Crystal, Symmetry, Case, experimental value, Method, Remark, Result
GeSSe, P3m1, -, -, PBE+D3(BJ), -, modulus of rigidity (Hill average) 23.11 GPa; VRH-averaged elastic modulus E 57.82 GPa; elastic stiffness coefficient c11 132.0 GPa; elastic stiffness coefficient c12 41.45 GPa; elastic stiffness coefficient c13 14.32 GPa; elastic stiffness coefficient c33 32.56 GPa
ZrMoO4, P21, -, -, PET-OMAD-S (machine-learned potential), -, modulus of rigidity (Hill average) 81.63 GPa; VRH-averaged elastic modulus E 215.0 GPa
In3AlGa2Sb6, P31m, -, -, PET-OMat-S (machine-learned potential), -, modulus of rigidity (Hill average) 21.28 GPa; VRH-averaged elastic modulus E 54.20 GPa; elastic stiffness coefficient c11 70.05 GPa; elastic stiffness coefficient c12 28.70 GPa; elastic stiffness coefficient c13 19.60 GPa; elastic stiffness coefficient c33 82.69 GPa
SrBaF4, P4/mmm, -, -, DFT-PBE, -, modulus of rigidity (Hill average) 26.98 GPa; VRH-averaged elastic modulus E 70.20 GPa; elastic stiffness coefficient c11 93.03 GPa; elastic stiffness coefficient c12 41.78 GPa; elastic stiffness coefficient c13 39.12 GPa
PbTiO2S, P4/mmm, -, -, DFT-PBE, -, modulus of rigidity (Hill average) 64.49 GPa; VRH-averaged elastic modulus E 163.4 GPa; elastic stiffness coefficient c11 266.8 GPa; elastic stiffness coefficient c12 138.0 GPa; elastic stiffness coefficient c13 38.41 GPa
MnCoNi6, P4/mmm, -, -, PET-OMat-S (machine-learned potential), -, modulus of rigidity (Hill average) 91.13 GPa; VRH-averaged elastic modulus E 234.1 GPa; elastic stiffness coefficient c11 253.1 GPa; elastic stiffness coefficient c12 144.7 GPa; elastic stiffness coefficient c13 145.2 GPa; elastic stiffness coefficient c33 251.9 GPa
SnGe, F-43m, -, -, SevenNet-l3i5 (machine-learned potential), -, modulus of rigidity (Hill average) 15.55 GPa; VRH-averaged elastic modulus E 42.62 GPa; total-energy difference E − E_Pmma -21.33 meV per atom; ν_VRH 0.370; empirically predicted hardness HV 2.349 GPa; polycrystalline longitudinal sound velocity 3.707 km/s
Ag2MgGeS4, Aem2, -, -, MACE-MPA-0+D3(BJ) (machine-learned potential), -, modulus of rigidity (Hill average) 12.92 GPa; VRH-averaged elastic modulus E 36.10 GPa; highest zone-center phonon frequency of the computed cell 393.1 cm^-1; energy difference ΔE with respect to the I-4 ordered configuration 10.38 meV per atom
Y2InN3, P-3m1, P = 10 GPa, -, PET-OMat-S (machine-learned potential), -, modulus of rigidity (Hill average) 106.2 GPa; VRH-averaged elastic modulus E 269.0 GPa; elastic stiffness coefficient c11 350.8 GPa; elastic stiffness coefficient c12 123.5 GPa; elastic stiffness coefficient c13 115.0 GPa; elastic stiffness coefficient c33 321.2 GPa
Ga4As3P, P-43m, -, -, DFT-PBEsol, -, modulus of rigidity (Hill average) 45.48 GPa; VRH-averaged elastic modulus E 112.8 GPa; elastic stiffness coefficient c11 115.0 GPa; elastic stiffness coefficient c12 51.19 GPa; elastic stiffness coefficient c44 57.67 GPa
CrMoB4, P-6m2, -, -, PET-OMat-S (machine-learned potential), -, modulus of rigidity (Hill average) 222.3 GPa; VRH-averaged elastic modulus E 532.8 GPa; elastic stiffness coefficient c11 583.9 GPa; elastic stiffness coefficient c12 134.4 GPa; elastic stiffness coefficient c13 148.1 GPa; elastic stiffness coefficient c33 624.6 GPa
CeTiO2S, P4/mmm, -, -, MACE-MPA-0 (machine-learned potential), -, modulus of rigidity (Hill average) 47.95 GPa; VRH-averaged elastic modulus E 130.4 GPa; elastic stiffness coefficient c11 274.7 GPa; elastic stiffness coefficient c12 149.6 GPa; elastic stiffness coefficient c13 77.62 GPa; elastic stiffness coefficient c33 251.1 GPa
SrRu2HfO6, Fm-3m, -, -, SevenNet-0 (machine-learned potential), -, modulus of rigidity (Hill average) 20.98 GPa; VRH-averaged elastic modulus E 60.77 GPa; elastic stiffness coefficient c11 259.1 GPa; elastic stiffness coefficient c12 163.7 GPa; elastic stiffness coefficient c44 11.20 GPa
TaNbBi2, Imm2, -, -, DFT-PBEsol, doubtful, modulus of rigidity (Hill average) 45.22 GPa; VRH-averaged elastic modulus E 121.0 GPa; ν_VRH 0.339; polycrystalline longitudinal sound velocity 3.797 km/s; aggregate shear-wave velocity VS 1.876 km/s; ΘD (elastic) 222.6 K
BeHgZn2Te4, Pm, -, -, MACE-MPA-0 (machine-learned potential), -, modulus of rigidity (Hill average) 20.48 GPa; VRH-averaged elastic modulus E 53.65 GPa; ν_VRH 0.310; polycrystalline longitudinal sound velocity 3.528 km/s; aggregate shear-wave velocity VS 1.853 km/s; ΘD (elastic) 199.4 K
InCoTeSe, P3m1, -, -, PET-OMat-S (machine-learned potential), -, modulus of rigidity (Hill average) 16.58 GPa; VRH-averaged elastic modulus E 42.45 GPa; elastic stiffness coefficient c11 80.80 GPa; elastic stiffness coefficient c12 30.90 GPa; elastic stiffness coefficient c13 18.78 GPa; elastic stiffness coefficient c33 30.57 GPa
InBNAs, P3m1, -, -, MACE-MPA-0 (machine-learned potential), -, modulus of rigidity (Hill average) 26.09 GPa; VRH-averaged elastic modulus E 69.97 GPa; elastic stiffness coefficient c11 111.6 GPa; elastic stiffness coefficient c12 37.76 GPa; elastic stiffness coefficient c13 55.93 GPa; elastic stiffness coefficient c33 153.7 GPa
GeSi4C5, R3m, -, -, PET-OMAD-S (machine-learned potential), -, modulus of rigidity (Hill average) 167.3 GPa; VRH-averaged elastic modulus E 395.1 GPa; elastic stiffness coefficient c11 454.5 GPa; elastic stiffness coefficient c12 107.6 GPa; elastic stiffness coefficient c13 57.14 GPa; elastic stiffness coefficient c33 502.7 GPa
Hf4TiCN4, R3m, -, "Hf4TiCN4 (alloy, Fm-3m): Young's modulus = 410 GPa (sound velocity)", SevenNet-l3i5 (machine-learned potential), -, modulus of rigidity (Hill average) 128.3 GPa; VRH-averaged elastic modulus E 329.7 GPa; elastic stiffness coefficient c11 414.3 GPa; elastic stiffness coefficient c12 169.6 GPa; elastic stiffness coefficient c13 180.9 GPa; elastic stiffness coefficient c33 406.8 GPa
PtPdSi, P-62m, -, -, SevenNet-l3i5 (machine-learned potential), -, modulus of rigidity (Hill average) 27.94 GPa; VRH-averaged elastic modulus E 79.84 GPa; elastic stiffness coefficient c11 235.3 GPa; elastic stiffness coefficient c12 198.4 GPa; elastic stiffness coefficient c13 162.2 GPa; elastic stiffness coefficient c33 199.2 GPa
In4PAs2Sb, R3m, -, -, SevenNet-l3i5 (machine-learned potential), -, modulus of rigidity (Hill average) 20.16 GPa; VRH-averaged elastic modulus E 52.46 GPa; elastic stiffness coefficient c11 71.98 GPa; elastic stiffness coefficient c12 30.35 GPa; elastic stiffness coefficient c13 27.36 GPa; elastic stiffness coefficient c33 81.39 GPa
NbPt2Si3, Pmc21, -, -, PET-OMAD-S (machine-learned potential), -, modulus of rigidity (Hill average) 88.39 GPa; VRH-averaged elastic modulus E 228.2 GPa; ν_VRH 0.291; polycrystalline longitudinal sound velocity 5.361 km/s; aggregate shear-wave velocity VS 2.911 km/s; ΘD (elastic) 391.6 K
Cd2Zn2S3Se, P3m1, -, -, Stillinger-Weber (force field), -, modulus of rigidity (Hill average) 36.64 GPa; VRH-averaged elastic modulus E 94.34 GPa; elastic stiffness coefficient c11 125.5 GPa; elastic stiffness coefficient c12 50.13 GPa; elastic stiffness coefficient c13 45.75 GPa; elastic stiffness coefficient c33 131.7 GPa
PdAuAg6, P4/mmm, -, -, EAM (force field), -, modulus of rigidity (Hill average) 35.54 GPa; VRH-averaged elastic modulus E 96.46 GPa; elastic stiffness coefficient c11 137.8 GPa; elastic stiffness coefficient c12 99.63 GPa; elastic stiffness coefficient c13 99.87 GPa; elastic stiffness coefficient c33 137.8 GPa
ScTi3N4, Pm-3m, with the lattice vectors of ScAl3N4, -, PET-OMat-S (machine-learned potential), -, modulus of rigidity (Hill average) 188.0 GPa; VRH-averaged elastic modulus E 472.7 GPa; elastic stiffness coefficient c11 667.2 GPa; elastic stiffness coefficient c12 152.5 GPa; elastic stiffness coefficient c44 152.1 GPa
GaAlPSb, P3m1, -, -, MACE-MPA-0 (machine-learned potential), -, modulus of rigidity (Hill average) 30.91 GPa; VRH-averaged elastic modulus E 79.39 GPa; elastic stiffness coefficient c11 97.29 GPa; elastic stiffness coefficient c12 43.17 GPa; elastic stiffness coefficient c13 35.72 GPa; elastic stiffness coefficient c33 130.0 GPa
R8 Si, R-3, -, "Si (Fd-3m): shear modulus = 68.1 GPa (Voigt average of single-crystal constants), Young's modulus = 165 GPa (bulk), Poisson's ratio = 0.22 (polycrystal, polysilicon), microindentation hardness = 1150 kgf/mm², longitudinal speed of sound = 8.47 km/s", DFT-r2SCAN, -, modulus of rigidity (Hill average) 73.20 GPa; VRH-averaged elastic modulus E 171.8 GPa; total-energy difference E − E_Cmcm 86.68 meV per atom; ν_VRH 0.174; empirically predicted hardness HV 11.05 GPa; polycrystalline longitudinal sound velocity 8.489 km/s
cubic tin monotelluride, -, -, "shear modulus = 19.7 GPa (ultrasonic pulse echo), Young's modulus = 51.2 GPa (ultrasonic pulse echo), C11 = 112.5 GPa (298 K), C12 = 7.5 GPa (298 K), C44 = 11.72 GPa (298 K), Poisson's ratio = 0.267 (isotropic average of measured elastic constants)", DFT-r2SCAN, -, modulus of rigidity (Hill average) 30.65 GPa; VRH-averaged elastic modulus E 74.63 GPa; elastic stiffness coefficient c11 126.6 GPa; elastic stiffness coefficient c12 2.71 GPa; elastic stiffness coefficient c44 18.34 GPa; ν_VRH 0.217
Pt8In2Sb, P4/mmm, -, -, PET-OMAD-S (machine-learned potential), -, modulus of rigidity (Hill average) 57.11 GPa; VRH-averaged elastic modulus E 156.1 GPa; elastic stiffness coefficient c11 247.9 GPa; elastic stiffness coefficient c12 164.1 GPa; elastic stiffness coefficient c13 171.1 GPa; elastic stiffness coefficient c33 241.7 GPa
Mg3CuZn2O6, Cm, -, -, MACE-MPA-0 (machine-learned potential), -, modulus of rigidity (Hill average) 36.70 GPa; VRH-averaged elastic modulus E 99.97 GPa; ν_VRH 0.362; polycrystalline longitudinal sound velocity 6.431 km/s; aggregate shear-wave velocity VS 2.992 km/s; ΘD (elastic) 435.1 K
CdZn4O5, R3m, -, -, SevenNet-0 (machine-learned potential), -, modulus of rigidity (Hill average) 30.54 GPa; VRH-averaged elastic modulus E 84.46 GPa; elastic stiffness coefficient c11 170.9 GPa; elastic stiffness coefficient c12 92.70 GPa; elastic stiffness coefficient c13 86.54 GPa; elastic stiffness coefficient c33 208.0 GPa
HfSi3C4, P-4m2, -, -, GFN1-xTB (tight binding), doubtful: the cell is unstable against strain in DFT, modulus of rigidity (Hill average) 53.72 GPa; VRH-averaged elastic modulus E 145.5 GPa; elastic stiffness coefficient c11 335.0 GPa; elastic stiffness coefficient c12 59.70 GPa; elastic stiffness coefficient c13 118.5 GPa; elastic stiffness coefficient c33 238.9 GPa